When Mg2CaSb2 [P-3m1] is calculated with DFT (PBEsol), the a-axis lattice constant is 4.643 Å, the c-axis length is 7.464 Å, the crystal density is 3.959 g/cm3 and the average distance from each atom to its closest neighbor is 2.920 Å. Measurements on it find a = 4.649, c = 7.561 Å (polycrystal, powder X-ray diffraction) and a density of 3.95 g/cm³ (Al2CaSi2 type, direct density measurement).
When GeSi3 [R3m] is calculated with DFT (r2SCAN), the a-axis lattice constant is 3.883 Å, the c-axis length is 19.02 Å, the crystal density is 3.147 g/cm3 and the average distance from each atom to its closest neighbor is 2.365 Å.
We ran DFT (PBEsol) on AlB2 [P6/mmm] and found that its a-axis lattice constant is 2.998 Å, its c-axis length is 3.268 Å, its crystal density is 3.173 g/cm3, its average distance from each atom to its closest neighbor is 1.947 Å and its average nearest-neighbor distance around Al (CN = 12) is 2.380 Å. As measured, it has a = 3.004, c = 3.252 Å (polycrystal, 295 K, X-ray diffraction) and a density of 3.19 g/cm³ (hexagonal, X-ray).
When Al3PAs2 [I-4m2] is calculated with DFT (PBEsol), the a-axis lattice constant is 3.970 Å, the c-axis length is 16.80 Å, the crystal density is 3.282 g/cm3 and the average distance from each atom to its closest neighbor is 2.420 Å.
We ran DFT (PBEsol) on rhombohedral Sb [R-3m] and found that its a-axis lattice constant is 4.324 Å, its c-axis length is 11.04 Å, its crystal density is 6.784 g/cm3, its average distance from each atom to its closest neighbor is 2.933 Å, its minimum distance from Sb to its nearest neighbors is 2.933 Å and its maximum first-shell Sb–neighbour separation r_max is 3.289 Å. Experiment gives it a = 4.308 Å (grey, rhombohedral) and a density of 6.68 g/cm³ (grey, 293 K).
When hexagonal NiSb is calculated with DFT (PBEsol), the a-axis lattice constant is 3.915 Å, the c-axis length is 5.075 Å, the crystal density is 8.895 g/cm3 and the average distance from each atom to its closest neighbor is 2.565 Å. As measured, it has a = 3.94, c = 5.14 Å (NiAs type) and a density of 8.74 g/cm³ (hexagonal, 298 K).
We ran DFT (PBEsol) on ZnO [F-43m] (at 8 GPa) and found that its a-axis lattice constant is 4.485 Å, its crystal density is 5.992 g/cm3, its average distance from each atom to its closest neighbor is 1.942 Å, its minimum distance from Zn to its nearest neighbors is 1.942 Å, its maximum first-shell Zn–neighbour separation r_max is 1.942 Å and its change in cell volume is -4.784 %. When ZnO (P63mc) at ambient pressure is measured, the density is 5.606 g/cm³ (bulk). When ZnO (zinc blende, F-43m) at ambient pressure is measured, a = 4.463 Å.
When Mg2CaAs2 [P-3m1] (+1.5% biaxial strain in the (0001) plane) is calculated with DFT (PBEsol), the a-axis lattice constant is 4.403 Å, the c-axis length is 6.975 Å, the crystal density is 3.383 g/cm3, the average distance from each atom to its closest neighbor is 2.750 Å, the minimum distance from As to its nearest neighbors is 2.671 Å and the maximum first-shell As–neighbour separation r_max is 3.068 Å. When unstrained Mg2CaAs2 (Al2CaSi2 type, P-3m1) is measured, a = 4.34, c = 7.13 Å (X-ray diffraction) and the density is 3.4 g/cm³ (X-ray density).
We ran DFT (PBEsol) on wurtzite BP [P6_3mc] (+3% uniaxial strain along [0001]) and found that its a-axis lattice constant is 3.175 Å, its c-axis length is 5.433 Å, its crystal density is 2.926 g/cm3, its average distance from each atom to its closest neighbor is 1.960 Å, its minimum distance from B to its nearest neighbors is 1.960 Å and its maximum first-shell B–neighbour separation r_max is 2.022 Å. In the lab, unstrained BP (zincblende, F-43m) shows a density of 2.94 g/cm³.
We ran DFT (PBEsol) on B2 AlRh [Pm-3m] (at 1.5 GPa) and found that its a-axis lattice constant is 2.965 Å, its crystal density is 8.275 g/cm3, its average distance from each atom to its closest neighbor is 2.568 Å, its minimum distance from Al to its nearest neighbors is 2.568 Å, its maximum first-shell Al–neighbour separation r_max is 2.568 Å and its change in cell volume is -0.684 %. When AlRh (CsCl type, Pm-3m) at ambient pressure is measured, a = 2.99 Å. When AlRh (Pm-3m) at ambient pressure is measured, the density is 8.1 g/cm³ (X-ray).
When alpha-MoB2 [P6/mmm] (at 16 GPa) is calculated with DFT (PBEsol), the a-axis lattice constant is 2.978 Å, the c-axis length is 3.219 Å, the crystal density is 7.899 g/cm3, the average distance from each atom to its closest neighbor is 1.931 Å, the minimum distance from Mo to its nearest neighbors is 2.355 Å and the maximum first-shell Mo–neighbour separation r_max is 2.355 Å. Experiment gives MoB2 (AlB2 type, P6/mmm) at ambient pressure a = 3.05, c = 3.113 Å. Experiment gives MoB2 (hexagonal, P6/mmm) at ambient pressure a density of 8 g/cm³.
We ran DFT (PBEsol) on antifluorite Na2S (at 8 GPa) and found that its a-axis lattice constant is 6.115 Å, its crystal density is 2.267 g/cm3, its average distance from each atom to its closest neighbor is 2.648 Å, its minimum distance from S to its nearest neighbors is 2.648 Å, its maximum first-shell S–neighbour separation r_max is 2.648 Å and its change in cell volume is -16.45 %. In the lab, Na2S (C1, Fm-3m) at ambient pressure shows a density of 1.856 g/cm³. In the lab, Na2S (fluorite, Fm-3m) at ambient pressure shows a = 6.53 Å (X-ray diffraction).
We ran DFT (PBEsol) on Ba2N [R-3m] (+3% biaxial strain in the (0001) plane) and found that its a-axis lattice constant is 4.046 Å, its c-axis length is 22.23 Å, its crystal density is 4.564 g/cm3, its average distance from each atom to its closest neighbor is 2.749 Å, its minimum distance from Ba to its nearest neighbors is 2.749 Å and its maximum first-shell Ba–neighbour separation r_max is 2.749 Å. As measured, unstrained Ba2N (R-3m) has a = 4.029, c = 22.425 Å (293 K, diffraction).
We ran DFT (PBEsol) on rock-salt BaS [Fm-3m] and found that its a-axis lattice constant is 6.331 Å, its crystal density is 4.434 g/cm3, its average distance from each atom to its closest neighbor is 3.165 Å and its average nearest-neighbor distance around Ba (CN = 6) is 3.165 Å. When it is measured, a = 6.37 Å (face-centered cubic) and the density is 4.25 g/cm³ (cubic, 298 K).
We ran DFT (PBEsol) on PtZrGe [F-43m] (+1% biaxial strain in the (111) plane) and found that its a-axis lattice constant is 6.153 Å, its crystal density is 10.24 g/cm3, its average distance from each atom to its closest neighbor is 2.642 Å, its minimum distance from Ge to its nearest neighbors is 2.638 Å, its maximum first-shell Ge–neighbour separation r_max is 2.673 Å and its out-of-plane strain ε_⊥ for the (111) orientation is -0.788 %.
When Rh [Fm-3m] (at 10 GPa) is calculated with DFT (PBEsol), the a-axis lattice constant is 3.744 Å, the crystal density is 13.02 g/cm3, the average distance from each atom to its closest neighbor is 2.647 Å, the minimum distance from Rh to its nearest neighbors is 2.647 Å, the maximum first-shell Rh–neighbour separation r_max is 2.647 Å and the change in cell volume is -3.060 %. In the lab, Rh (fcc, Fm-3m) at ambient pressure shows a = 3.803 Å (298 K) and a density of 12.4 g/cm³ (298 K).
We ran DFT (PBEsol) on B20 CoSi [P2_13] and found that its a-axis lattice constant is 4.386 Å, its crystal density is 6.849 g/cm3 and its average distance from each atom to its closest neighbor is 2.298 Å. When it is measured, a = 4.447 Å (FeSi type (B20), X-ray diffraction) and the density is 6.582 g/cm³ (X-ray).
When ZnNaSb [P4/nmm] (+1% biaxial strain in the (001) plane) is calculated with DFT (PBEsol), the a-axis lattice constant is 4.438 Å, the c-axis length is 7.345 Å, the crystal density is 4.824 g/cm3, the average distance from each atom to its closest neighbor is 2.905 Å, the minimum distance from Zn to its nearest neighbors is 2.754 Å and the maximum first-shell Zn–neighbour separation r_max is 2.754 Å. Measurements on unstrained ZnNaSb (P4/nmm) find a = 4.442 Å.
We ran DFT (PBEsol) on W2Nb2CN [P4mm] and found that its a-axis lattice constant is 3.121 Å, its c-axis length is 7.715 Å, its crystal density is 12.81 g/cm3 and its average distance from each atom to its closest neighbor is 2.153 Å.
We ran DFT (PBEsol) on full-Heusler SnNi2Ti (at 8 GPa) and found that its a-axis lattice constant is 5.955 Å, its crystal density is 8.932 g/cm3, its average distance from each atom to its closest neighbor is 2.579 Å, its minimum distance from Sn to its nearest neighbors is 2.579 Å, its maximum first-shell Sn–neighbour separation r_max is 2.579 Å and its change in cell volume is -4.085 %. As measured, SnNi2Ti (AlCu2Mn type, Fm-3m) at ambient pressure has a density of 8.35 g/cm³ (powder, X-ray density). As measured, SnNi2Ti (full-Heusler cubic, Fm-3m) at ambient pressure has a = 6.095 Å (powder).
We ran DFT (PBEsol) on zinc-blende CdSe [F-43m] (at 1 GPa) and found that its a-axis lattice constant is 6.045 Å, its crystal density is 5.755 g/cm3, its average distance from each atom to its closest neighbor is 2.618 Å, its minimum distance from Se to its nearest neighbors is 2.618 Å, its maximum first-shell Se–neighbour separation r_max is 2.618 Å and its change in cell volume is -1.806 %. Measurements on CdSe (cubic, F-43m) at ambient pressure find a = 6.05 Å (300 K). Measurements on CdSe (zinc blende, F-43m) at ambient pressure find a density of 5.66 g/cm³.
When LiF [Fm-3m] is calculated with DFT (PBEsol), the a-axis lattice constant is 4.003 Å, the crystal density is 2.686 g/cm3 and the average distance from each atom to its closest neighbor is 2.001 Å. In the lab, it shows a = 4.02 Å (sodium chloride structure, 298 K) and a density of 2.646 g/cm³ (single crystal).
We ran DFT (PBEsol) on ZrHfN2 [R3m] and found that its a-axis lattice constant is 3.461 Å, its c-axis length is 16.97 Å, its crystal density is 8.424 g/cm3 and its average distance from each atom to its closest neighbor is 2.105 Å.
We ran DFT (PBEsol) on HgNa2O2 [I4/mmm] and found that its a-axis lattice constant is 3.407 Å, its c-axis length is 13.30 Å, its crystal density is 5.992 g/cm3 and its average distance from each atom to its closest neighbor is 2.119 Å. In the lab, it shows a = 3.42, c = 13.32 Å (diffraction).